Computed values

triiron boride (space group Pnma) (+1.5% uniaxial strain along [001]) was studied in r2SCAN, where its density of states within about 0.4 eV of the Fermi energy equals 0.573 states/eV per atom, its spin polarisation in the vicinity of the Fermi level equals -46.77 % and its highest spin magnetic moment among all atomic sites equals 2.574 μB. WTa3Se8 (space group P-6m2) was studied in r²SCAN+rVV10, where its density of states within about 0.4 eV of the Fermi energy equals 0.496 states/eV per atom. LaAg2AlPb (space group P4/mmm) was studied in PBEsol, where its density of states within about 0.4 eV of the Fermi energy equals 0.462 states/eV per atom. UCo6Ge6 (space group P6/mmm) (+0.8% uniaxial strain along [11-20]) was studied in PBEsol (remark: doubtful), where its density of states within about 0.4 eV of the Fermi energy equals 0.996 states/eV per atom, its spin polarisation in the vicinity of the Fermi level equals 28.96 % and its highest spin magnetic moment among all atomic sites equals 1.551 μB. Within OFR2, WTi3O8 (space group Immm) (+2.4% biaxial strain in the (001) plane) (remark: doubtful: the average over energy may be far from the value at the Fermi level itself, and can even change the other way) is found to have a density of states within about 0.4 eV of the Fermi energy of 0.469 states/eV per atom. AuCuS (space group Cmcm) was studied in LDA, where its density of states within about 0.4 eV of the Fermi energy equals 0.069 states/eV per atom. Nb3Co2Rh (space group Cm) was studied in optPBE-vdW, where its density of states within about 0.4 eV of the Fermi energy equals 1.131 states/eV per atom. Within HISS, CrPt9Au2 (space group P4/mmm) (on the lattice of CrPt9Cu2) is found to have a density of states within about 0.4 eV of the Fermi energy of 0.480 states/eV per atom, a spin polarisation in the vicinity of the Fermi level of -0.06 % and a highest spin magnetic moment among all atomic sites of 3.105 μB. VPt3Se6Te2 (space group P3m1) (+2% uniaxial strain along [11-20], other dimensions held) was studied in rev-vdW-DF2 (remark: doubtful: the cells may differ in a second way, such as a distortion that only some of them made, so their differences needn't come from the stated change), where its density of states within about 0.4 eV of the Fermi energy equals 0.482 states/eV per atom. NbW3Ni4Ge4 (space group Pm) (+1.5% biaxial strain in the (001) plane) was studied in optB88-vdW, where its density of states within about 0.4 eV of the Fermi energy equals 0.484 states/eV per atom. W3Se4 (space group P63/m) (on the lattice of Nb3Se4) was studied in r2SCAN (remark: doubtful: the average over energy may be far from the value at the Fermi level itself, and can even change the other way), where its density of states within about 0.4 eV of the Fermi energy equals 0.596 states/eV per atom. CuAuLi8 (space group I4_1/a) (-0.5% biaxial strain in the (001) plane) was studied in HSE12s, where its density of states within about 0.4 eV of the Fermi energy equals 0.334 states/eV per atom. FeAu (space group R-3m) (spins alternating (0001) planes) was studied in PBEsol, where its density of states within about 0.4 eV of the Fermi energy equals 1.027 states/eV per atom, its highest spin magnetic moment among all atomic sites equals 2.810 μB and its energy relative to the ferromagnetically initialized state equals 28.70 meV per Fe atom. Measurements on FeAu (P4/mmm) find an ordered moment of 2.5 μB (film, for Fe). Mg3PdAu5Zn3 (space group Imm2) (+1.5% uniaxial strain along [100], other dimensions held) was studied in HSE06, where its density of states within about 0.4 eV of the Fermi energy equals 0.228 states/eV per atom, its elastic strain energy equals 1.984 meV per atom and its uniaxial stress σ (positive in tension) equals 2.415 GPa. Within SCAN, SnPt3Te8 (space group P2/m) is found to have a density of states within about 0.4 eV of the Fermi energy of 0.319 states/eV per atom. Sr2YScCu4Zn4 (space group C2/m) (on the lattice of Sr2YScAu4Zn4) was studied in PBEsol, where its density of states within about 0.4 eV of the Fermi energy equals 0.733 states/eV per atom. Within HSE06, Y3ScGa2Se6 (space group Cm) (+0.8% biaxial strain in the (100) plane) is found to have a density of states within about 0.4 eV of the Fermi energy of 0.398 states/eV per atom, an elastic strain energy of 0.956 meV per atom and a mean in-plane stress (negative in compression) of 0.795 GPa. Within PBEsol+SOC, ZrTiC2 (space group P-3m1) is found to have a density of states within about 0.4 eV of the Fermi energy of 0.175 states/eV per atom. YHfPt6 (space group Cmmm) (P4/mmm order) was studied in PBEsol, where its density of states within about 0.4 eV of the Fermi energy equals 0.462 states/eV per atom. FeAu2In (space group Pmmm) (-1.5% uniaxial strain along [100]) was studied in r2SCAN, where its density of states within about 0.4 eV of the Fermi energy equals 0.499 states/eV per atom, its highest spin magnetic moment among all atomic sites equals 3.071 μB, its elastic strain energy equals 0.832 meV per atom and its uniaxial stress σ (positive in tension) equals -0.968 GPa. Cu2SnSiBr12 (space group P-1) was studied in PBEsol, where its density of states within about 0.4 eV of the Fermi energy equals 0.357 states/eV per atom. Cd7Se6Te (space group C2/m) was studied in PBEsol, where its density of states within about 0.4 eV of the Fermi energy equals 0.263 states/eV per atom. Mo2WSi3C6 (space group P3m1) was studied in vdW-DF3-opt1, where its density of states within about 0.4 eV of the Fermi energy equals 0.406 states/eV per atom. Within MS2, ZrTi6C2N5 (space group Cm) (-3% uniaxial strain along [010]) is found to have a density of states within about 0.4 eV of the Fermi energy of 0.320 states/eV per atom. Au12In3Sn (space group P4/mmm) was studied in PBEsol, where its density of states within about 0.4 eV of the Fermi energy equals 0.344 states/eV per atom. Ni5In2 (space group Cccm) (+3% biaxial strain in the (001) plane, other dimensions held) was studied in r²SCAN+rVV10, where its density of states within about 0.4 eV of the Fermi energy equals 1.032 states/eV per atom, its elastic strain energy equals 25.30 meV per atom and its mean in-plane stress (negative in compression) equals 9.533 GPa. Ba6NiMn (space group P-31c) was studied in r2SCAN (remark: not the ground state), where its density of states within about 0.4 eV of the Fermi energy equals 1.008 states/eV per atom, its spin polarisation in the vicinity of the Fermi level equals -21.02 %, its isotropic shear modulus μ (Hill approximation) equals 6.07 GPa, its Hill-averaged Young's modulus equals 15.30 GPa, its elastic stiffness coefficient c11 equals 19.86 GPa and its elastic stiffness coefficient c12 equals 6.43 GPa. Within r2SCAN, Sr6ZnAl (space group Pmmm) is found to have a density of states within about 0.4 eV of the Fermi energy of 0.910 states/eV per atom. TiCoNiAl (space group P4/nmm) was studied in HISS, where its density of states within about 0.4 eV of the Fermi energy equals 0.484 states/eV per atom. Within LAK, WCrO6 (space group P4/nmm) is found to have a density of states within about 0.4 eV of the Fermi energy of 0.108 states/eV per atom. Within LDA, Mn2Ga3 (space group P4/m) (spins ferromagnetic) is found to have a density of states within about 0.4 eV of the Fermi energy of 0.641 states/eV per atom, a spin polarisation in the vicinity of the Fermi level of -21.79 % and a highest spin magnetic moment among all atomic sites of 2.226 μB. NbVPt2 (space group P4/mmm) was studied in HLE17, where its density of states within about 0.4 eV of the Fermi energy equals 0.928 states/eV per atom.